Formula	Space group	Case	Theory	Remark	Volume [Å³ per atom]	measured
RhCo₃	Pmm2, No. 25	-3% axial strain in the [001] direction	MACE-MPA-0 (machine-learned potential)	-	11.8	-
A15 Ta₃Ge	-	-	GGA-PBEsol	-	16.8	-
Ag2PbAsI	P3m1	+1.5% biaxial strain in the (0001) plane	PBE+D3	-	28.3	-
NbWCN	Pmma, No. 51	under biaxial strain of -4.5% in the (001) plane	GGA-PBE	-	9.9	-
Co₂NiSi₆	I4/mmm, No. 139	under biaxial strain of -1% in the (100) plane	GFN1-xTB (tight binding)	-	13.9	-
Al₂NP	R3m, No. 160	under biaxial strain of +3% in the (0001) plane	rVV10	-	16.3	-
strontium gallium tantalate	Fm3̄m, No. 225	-	PET-OMat-S+D3(BJ) (machine-learned potential)	-	12.5	Sr2GaTaO6 (I4/m): volume 12.27 Å³/atom (298 K, diffraction)
Sr2TiZrO6	P4/mmm	at 1.5 GPa	PET-OMAD-S (machine-learned potential)	-	12.9	-
InAl3O6	R3	-	MACE-MPA-0 (machine-learned potential)	-	9.7	-
AlGaMgO₄	R3m, No. 160	-	GGA-PBE	-	10.8	-
AuSbTe2	P3m1	-	DFT-LDA	-	33.9	-
Ni₂AgCuAl₂	Amm2, No. 38	under biaxial strain of +2.4% in the (001) plane	AM05	-	15.5	-
zinc blende gallium monophosphide	F4̄3m, No. 216	-	GGA-PBE	-	20.9	volume 20.24 Å³/atom (diffraction)
ordered HgCl₀.₅I₀.₅	I4mm, No. 107	+3% axial strain in the [110] direction	SevenNet-0+D3(BJ) (machine-learned potential)	-	32.2	-
TaNbO₅	Pmn2₁, No. 31	-	PET-MAD-S 1.6 (machine-learned potential)	-	13.9	-
AgAl₃	P4/mmm, No. 123	-	GGA-PBEsol	-	16.3	-
manganese(IV) oxide	Fd3̄m, No. 227	-	PET-OMat-S (machine-learned potential)	-	11.6	MnO2 (P42/mnm): volume 9.24 Å³/atom (diffraction)
Sn6C5Ge	R3	-	GGA-PBEsol	-	17.6	-
BaAg₂V₂O₇	I4/mmm, No. 139	-	PBE+U	-	13.1	-
Ti6CN5	C2/m	+2% biaxial strain in the (100) plane	GFN1-xTB (tight binding)	-	9.5	-
Nb3Co2Si	Fd-3m	-	GGA-PBE	-	14.6	-
Sn3S5Se	P3m1	+1.5% uniaxial strain along [0001]	PBE+D3(BJ)	-	23.2	-
C36 TiCo₂	P6₃/mmc, No. 194	-1% axial strain in the [0001] direction	GGA-PBEsol	-	11.7	unstrained TiCo2 (Fd-3m): volume 12.55 Å³/atom (diffraction)
Hf₃ZrTi₂N₆	C2/m, No. 12	-	GGA-PBEsol	-	10.8	-
ordered Hf₀.₅Zr₀.₅O₂	Pc, No. 7	-	PET-OMat-S (machine-learned potential)	-	11.4	-
PbSnPAs	R3m, No. 160	-	MACE-MPA-0+D3(BJ) (machine-learned potential)	-	31.9	-
LaAgSn₂O₆	P4/mmm, No. 123	under 8 GPa pressure	GGA-PBE	doubtful	13.0	-
ordered Mg₀.₃₇₅Zn₀.₆₂₅Se	Pm, No. 6	-	r²SCAN	-	24.0	-
Nb2WMoSe8	Pmm2	-1.5% uniaxial strain along [001]	GFN1-xTB (tight binding)	-	18.2	-
ordered Mg₀.₂₅Zn₀.₇₅O	Amm2, No. 38	-2% axial strain in the [010] direction	GGA-PBE	-	12.8	-
ordered Sn₀.₅Si₀.₅O₂	Pc, No. 7	under biaxial strain of +2% in the (001) plane	GGA-PBEsol	-	15.6	-
LuGe₂TaO₆	Fm3̄m, No. 225	-	DFT-LDA	-	13.2	-